r2SCAN predicts that Ru2Si (Pnma) ((100) in-plane biaxial strain of +1%) has a lattice constant a of 5.214 Å, a lattice constant b of 4.047 Å, a lattice constant c of 7.462 Å, a density of 9.712 g/cm³, a mean distance to the nearest neighbour of 2.460 Å and a shortest distance from Ru to its first shell of neighbours of 2.460 Å. Experiment gives unstrained Ru2Si (Pnma) a density of 9.749 g/cm³ (X-ray).

MACE-MPA-0 (machine-learned potential) gives ordered Hf0.4Ti0.6N (R-3m) (under uniaxial strain of -1.5% in the [0001] direction, other dimensions fixed) an energy relative to the unstrained cell of 3.276 meV/atom and a uniaxial stress, positive in tension of -6.790 GPa.

CHGNet 0.3.0 (machine-learned potential) gives ZrRh (Pm-3m) a volume of 18.1 Å³/atom. Experiment gives ZrRh (Pm-3m) a volume of 17.89 Å³/atom (diffraction).

HSE06@PBE gives MgAl2ZrO6 (Imm2) a calculated band gap of 5.66 eV.

LDA predicts that Cs2AgAlBr6 (Fm-3m) has a volume of 28.7 Å³/atom.

PBE predicts that Ti2N2O (Cmc21) (remark: doubtful) has a hole mass (harmonic mean over directions) of 1.825 m_e.

TPSS predicts that TiSi3C4 (P3m1) (remark: doubtful: it includes the strain energy of another functional's geometry) has an energy of formation of -0.26 eV/atom.

PBEsol predicts that rutile germanium dioxide ((001) in-plane biaxial strain of +2.4%) has a strain normal to the (001) plane of -1.353 %.

LDA predicts that Al3PAsSb (P3m1) has a bulk modulus of 70 GPa.

GFN1-xTB (tight binding) predicts that Ga4AlAs5 (Imm2) (-0.75% uniaxial strain along [100]) has an energy relative to the unstrained cell of 0.313 meV/atom and a uniaxial stress, positive in tension of -0.581 GPa.

PBE predicts that Ge3Si3N8 (Pm) has a mean electron mass of 0.41 m_e.

PBE gives Cu2InGaO4 (P-3m1) an energy of formation of -1.17 eV/atom.

PBEsol predicts that Zr2Rh (I4/mcm) (-1.5% biaxial strain in the (001) plane) has a density of states within about 0.2 eV of the Fermi level of 1.293 states/eV per atom, an energy relative to the unstrained cell of 6.289 meV/atom and a mean in-plane stress, positive in tension of -3.759 GPa.

PBE gives KNaNiF4 (Fmm2) ((110) in-plane biaxial strain of -1%) a volume of 14.3 Å³/atom.

PBE+D3(BJ) gives orthorhombic mercuric oxide a static permittivity of 11.7. Experimentally, HgO (Pnma) has a static permittivity of 9.4 (298 K, yellow form, at 100 kHz).

LDA+U gives MgMnTe2 (P3m1) (remark: not the ground state; doubtful) a mean electron mass of 1.84 m_e.

LDA predicts that MnFePt (P3m1) (remark: not the ground state) has a density of states within about 0.2 eV of the Fermi level of 1.577 states/eV per atom, a mean Fermi velocity of 2.124 10⁵ m/s, a spin polarisation near the Fermi level of 8.28 % and a largest spin moment on one atom of 2.683 μB.

PBEsol gives Mn5C2 (C2/c) ((001) in-plane biaxial strain of +3%) a lattice constant a of 11.78 Å, a lattice constant b of 4.570 Å, a lattice constant c of 4.783 Å, a density of 7.773 g/cm³, a mean distance to the nearest neighbour of 1.969 Å and a shortest distance from C to its first shell of neighbours of 1.962 Å. In experiments on Mn5C2 (C2/c), a = 11.672, b = 4.586, c = 5.097 Å (298 K, neutron powder diffraction, on the paper's own axes). In experiments on unstrained Mn5C2 (C2/c), the density is 7.36 g/cm³ (X-ray).

PBE gives LaLuTa2O8 (C2) a hole mass (harmonic mean over directions) of 1.984 m_e.

optB88-vdW gives WZ indium arsenide (remark: doubtful) an elastic constant C44 of 18.69 GPa, a Poisson's ratio (Hill average) of 0.301, a Vickers hardness (empirical estimate) of 3.343 GPa, a longitudinal speed of sound in a polycrystal of 3.844 km/s, a transverse speed of sound in a polycrystal of 2.053 km/s and an elastic Debye temperature of 219.8 K. When InAs (F-43m) is measured, the Poisson's ratio is 0.3, the longitudinal speed of sound is 4.35 km/s and the transverse speed of sound is 2.35 km/s. When InAs (sphalerite, F-43m) is measured, the Vickers hardness is 3.3 GPa. When InAs (zinc blende, F-43m) is measured, the Debye temperature is 247 K.

PBE predicts that PtNiSi2 (Pmn21) (+1.5% uniaxial deformation along [010]) has a density of states within about 0.2 eV of the Fermi level of 0.275 states/eV per atom, an energy relative to the unstrained cell of 1.580 meV/atom and a uniaxial stress, positive in tension of 2.607 GPa.

r2SCAN gives ordered MgS0.8Te0.2 (R3m) a calculated band gap of 1.76 eV.

SevenNet-0 (machine-learned potential) gives SrH4As2O8 (P-1) a lowest optical phonon at the zone centre (negative if imaginary) of -456.5 cm⁻¹.

PBE+D3(BJ) gives a sheet of V4SSeTe6 a net moment of 0.17 μB/atom.

PBE gives Cd7Si (P4/mmm) (remark: doubtful) a density of states within about 0.2 eV of the Fermi level of 0.407 states/eV per atom.

MACE-MPA-0 (machine-learned potential) predicts that MnFeNi2 (P4mm) has a volume of 11.3 Å³/atom.

PBEsol gives ScInSe3 (I-4m2) (+3% equibiaxial strain in (001), other strain components zero) (remark: doubtful: the gap is so narrow that the bands may be crossed or inverted) a calculated smallest direct gap of 0.185 eV.

PET-OMat-S (machine-learned potential) predicts that L10 PtFe (P4/mmm) has a volume of 14.3 Å³/atom. When PtFe (P4/mmm) is measured, the volume is 13.80 Å³/atom (diffraction).

PBE gives beta-Ta (P42/mnm) a density of states within about 0.4 eV of the Fermi level of 0.856 states/eV per atom.

r2SCAN gives HfV3O8 (Pmmm) (remark: doubtful: it includes the strain energy of another functional's geometry) an energy of formation of -2.87 eV/atom.

PBEsol+SOC predicts that a sheet of WMoS4 has an electron affinity of 4.03 eV.

GFN1-xTB (tight binding) predicts that SiC (P3m1) has a shear modulus (Hill average) of 135.3 GPa, a Young's modulus (Hill average) of 332.5 GPa, an energy relative to the P63mc structure of 2.55 meV/atom, a Poisson's ratio (Hill average) of 0.228 and a Vickers hardness (empirical estimate) of 20.44 GPa. In experiments on SiC (phase not stated), the shear modulus is 192 GPa (ceramic, armour-grade tile, density 3.154 g/cm3, ultrasonic), the Poisson's ratio is 0.17 (ceramic grade SiC-1) and the Knoop hardness is 2400 kgf/mm² (polycrystal, approximate). In experiments on SiC (α (4H reflection used), P63mc), the Young's modulus is 423.81 GPa (ceramic, hot isostatically pressed, ground crosswise, mechanical bending).